Computed values

compound	space group	case	theory	remark	result	experimental value
Ga$_{0.633}$Mo$_{0.367}$As	F$\bar{4}$3m, No. 216	disordered solid solution	r2SCAN	The cell didn't keep the structure that is given, since its atoms moved up to 1.0 Å from their sites, so its values are those of a distorted form	formation energy per atom -0.09 eV atom⁻¹	-
GaAs	-	Be migration by the vacancy mechanism, zinc-blende, on Ga's site, paired with a vacancy of Ga, charge -4	RPA+ on HSE06's orbitals	The guest and the vacancy have formal charges of one sign, so they may repel, and be kept together only by the definition; this method missed its lab check	ΔE$_m$ for three-dimensional migration 2.05 eV	-
paracelsian-type SrGa$_2$Si$_2$O$_8$	-	missing oxygen atom, 4e Wyckoff site, (x, y, z) = (0.01, 0.07, 0.31)	r²SCAN with HSE06 band edges	further charges may be stable	(0/2+) thermodynamic transition level above the valence band edge 2.69 eV; (0/2+) thermodynamic transition level below the conduction band edge 3.28 eV	-
HfNi4P2	P42/mnm	(100) surface, ending in half a plane of Hf over Ni	r2SCAN	-	directionally averaged tensile surface stress 0.2 N/m	-
BaPt$_2$InSn	P2$_1$/m, No. 11	(001) surface, terminated by Sn over 2 Pt	r2SCAN	-	WF 4.59 eV	-
AgBiTe$_2$ (silver bismuth ditelluride)	R$\bar{3}$m, No. 166	-	r²SCAN+rVV10	-	volume per atom 29.0 Å3/atom	AgBiTe2 (P-3m1): volume = 29.89 Å³/atom (diffraction)
Gd3ONSe2	C2/m	(100) surface, ending in Se over Gd, from the bulk band edges	r2SCAN	-	conduction band minimum below the vacuum level 4.34 eV	-
SrZr$_4$(PO$_4$)$_6$	R$\bar{3}$, No. 148	substitutional aluminum on the zirconium site, crystallographic site 6c, frac. coords. [0, 0, 0.15]	r²SCAN with HSE06 band edges	further charges may be stable	zero-phonon line energy E$_{ZPL}$ for capture of an electron by the defect with charge 0 4.67 eV; reorganisation energy λ for electron capture by a centre of charge 0 1.58 eV; average phonon energy for electron capture in charge state 0 84 meV; classical barrier for nonradiative electron capture in the 0 charge state 1.51 eV; PL peak position for radiative electron capture by the 0 charge state 3.09 eV; full width at half maximum of the emission band at room temperature for electron capture at charge 0 0.89 eV	-
zircon-type ZrSiO$_4$	-	substitutional aluminum on the zirconium site	r²SCAN with HSE06 band edges	-	zero-phonon line energy E$_{ZPL}$ for capture of an electron by the defect with charge 0 5.19 eV; reorganisation energy λ for electron capture by a centre of charge 0 1.20 eV; average phonon energy for electron capture in charge state 0 75 meV; Huang–Rhys factor S (lower bound, electron capture, q = 0) 16.0; classical barrier for nonradiative electron capture in the 0 charge state 3.32 eV; PL peak position for radiative electron capture by the 0 charge state 3.99 eV	-
ScGa(BO3)2	R-3	(01-12) surface, ending in BO over 2 O, from the bulk band edges	r2SCAN	-	conduction band minimum below the vacuum level 3.45 eV	-
ordered Cd$_{0.25}$Zn$_{0.75}$Se	P$\bar{4}$3m, No. 215	substitutional nitrogen on the selenium site	HSE06	-	acceptor ionization energy (-/0) 0.11 eV; (-/0) thermodynamic transition level below the conduction band edge 1.99 eV	-
Zr3P	P42/n	(100) surface, ending in Zr over P	r2SCAN	-	WF 3.44 eV	-
Te$_3$SeO$_8$	P$\bar{1}$, No. 2	-	r²SCAN+rVV10	-	formation energy per atom -1.04 eV atom⁻¹	-
Sr$_2$PdCuGa$_4$	Amm2, No. 38	(100) surface, terminated by Ga over SrCu and, on the other side, terminated by Ga over SrPd	r2SCAN	-	mean specific surface energy 0.97 J m⁻²; half the trace of the mean surface stress tensor (tensile positive) -0.3 N/m	-
corundum (aluminum(III) oxide)	-	substitutional gallium on the aluminum site	r2SCAN	-	metastable acceptor ionization energy (-/0) 6.99 eV	-
rhombohedral beta-cuprous thiocyanate	-	copper self-interstitial, reservoirs: phases into which the host would decompose	r²SCAN with HSE06 band edges	-	defect formation energy of the +1 charge state for E$_F$ at the valence band edge 1.01 eV; defect formation energy of the 0 charge state for E$_F$ at the valence band edge 2.69 eV; defect formation energy of the -2 charge state for E$_F$ at the valence band edge 5.30 eV; defect formation energy of the -3 charge state for E$_F$ at the valence band edge 8.48 eV	-